First-principles data

GGA-PBE run on InTe (P63/mmc) finished: bulk elastic modulus = 40 GPa [measured: InTe (I4/mcm): bulk modulus = 28.7 GPa (high-pressure diffraction)]
GGA-PBEsol run on ScAs (Fm-3m), keeping the ScSb lattice finished: bulk elastic modulus = 35 GPa
MACE-MPA-0 (machine-learned potential) run on FeCoPtNi (Pmmm) finished: bulk elastic modulus = 206 GPa
MACE-MPA-0 (machine-learned potential) run on ordered Ba0.5Sr0.5O2 (I422) finished: bulk elastic modulus = 84 GPa
PET-OMat-S (machine-learned potential) run on Ti (Im-3m) (remark: doubtful: the cell is unstable against strain in DFT) finished: bulk elastic modulus = 94 GPa [measured: bulk modulus = 89.6 GPa (β, adiabatic, just above the α-β transformation temperature)]
MACE-MPA-0 (machine-learned potential) run on MgGeN2 (R3m) finished: bulk elastic modulus = 123 GPa
MACE-MPA-0 (machine-learned potential) run on Cu4Co3Ni (P4/mmm) finished: bulk elastic modulus = 159 GPa
PET-OMat-S (machine-learned potential) run on ordered Cd0.5Mg0.5F2 (Cmmm) finished: bulk elastic modulus = 84 GPa